formula	symmetry	system	functional	remark	result	observed
Fe2Mg2OTe3	P-4m2	spins up-down-up-down	GGA-PBEsol	-	net magnetic moment 0.0 μB/atom	-
KCN5O2	Cc, monoclinic	-0.5% biaxial strain parallel to (001)	GGA-PBEsol	-	volume 14 Å³/atom	-
Mg2Ir2Ga3	C2/m, monoclinic	-	GGA-PBEsol	-	density of states within about 0.2 eV of the Fermi level 0.378 states/eV per atom	-
KSeO4	P-1, triclinic	+2.25% axial strain along [100] at fixed cross-section	HSE	-	calculated smallest direct gap 5.681 eV; energy relative to the unstrained cell 0.381 meV/atom; uniaxial stress, positive in tension 0.625 GPa	-
FeNi6Ge	P4/mmm, tetragonal	-	SCAN	-	density of states within about 0.2 eV of the Fermi level 0.558 states/eV per atom; spin polarisation near the Fermi level -51.53 %; largest spin moment on one atom 3.207 μB	-
Ag2CeN2	P-3m1	+2.4% biaxial strain in the (0001) plane	r²SCAN	-	strain normal to the (0001) plane -3.439 %	-
zinc(II) selenide	R3m, rhombohedral	-	CHGNet 0.3.0 (machine-learned potential)	-	volume 24 Å³/atom	ZnSe (F-43m): volume = 22.55 Å³/atom (diffraction)
InAl4N2As3	I-4m2	-	r²SCAN	-	calculated band gap 0.0 eV	-
Zr2GaB	R-3m, rhombohedral	-	SevenNet-l3i5 (machine-learned potential)	-	elastic constant C44 67.12 GPa; Poisson's ratio (Hill average) 0.338; longitudinal speed of sound in a polycrystal 5.079 km/s; transverse speed of sound in a polycrystal 2.512 km/s; elastic Debye temperature 320.8 K	-
Pb3Hg2Se2Te3	Immm, orthorhombic	-	MACE-MPA-0 (machine-learned potential)	without LO-TO splitting	highest zone-center phonon frequency 127 cm-1	-
KCO2H	Cmcm	+1% biaxial strain in the (100) plane	r²SCAN	-	volume 14 Å³/atom	-
LiAg2InCl6	R3, rhombohedral	-	PET-MAD-S 1.6 (machine-learned potential)	-	shear modulus (Hill average) 10.25 GPa; Young's modulus (Hill average) 27.65 GPa; elastic constant C11 51.20 GPa; elastic constant C12 30.23 GPa; elastic constant C13 19.43 GPa; elastic constant C33 39.91 GPa	-
CaMg5Se6	C2/m	-0.8% biaxial strain in the (100) plane	HSE	-	calculated smallest direct gap 3.450 eV; hole mass (harmonic mean over directions) 0.388 m_e; energy relative to the unstrained cell 1.161 meV/atom; mean in-plane stress, positive in tension -1.092 GPa	-
Ca2LaYIn4Si4	C2/m, monoclinic	-	r²SCAN	-	mean distance from the In site to its 3 nearest neighbours 2.619 Å	-
CoRh2Pd2	I4/mmm, tetragonal	-	MACE-MPA-0 (machine-learned potential)	-	elastic constant C44 118.3 GPa; Poisson's ratio (Hill average) 0.310; longitudinal speed of sound in a polycrystal 5.334 km/s; transverse speed of sound in a polycrystal 2.796 km/s; elastic Debye temperature 385.0 K	-
KLaSn2O6	P4/mmm	-	MACE-MPA-0 (machine-learned potential)	-	bulk modulus 148 GPa	-
Al4P3Bi	I-42m	on the lattice of Ga4P3Bi	HSE	-	calculated band gap 1.4 eV	-
W3Si5C8	P3m1, trigonal	-	GGA-PBEsol	-	formation energy 0.2 eV/atom	-
BaSb2Nb2O9	I4/mmm, tetragonal	-	HSE06+D3(BJ)	-	onset of strong absorption (10 per μm) 4.271 eV; reflectance at 589 nm 18.05 %; refractive index at 589 nm 2.478; extinction coefficient at 589 nm 0.000; refractive index at 193 nm 2.635; extinction coefficient at 193 nm 1.739	-
hafnium monosulfide	I41md, tetragonal	-	CHGNet 0.3.0 (machine-learned potential)	-	volume 17 Å³/atom	-
LiSnNO	Pmmn, orthorhombic	in the unit cell of LiTiNO	GGA-PBEsol	doubtful	hole mass (harmonic mean over directions) 1.019 m_e	-
Pt3Zn4	R-3m, rhombohedral	-	r²SCAN	-	bulk modulus 156 GPa	-
LaLuSbBi	R3m, rhombohedral	-	MACE-MPA-0 (machine-learned potential)	-	volume 32 Å³/atom	-
ordered CoGa0.75Al0.25	R-3m, rhombohedral	at a pressure of 6 GPa	HSEsol	-	calculated band gap 0.0 eV	-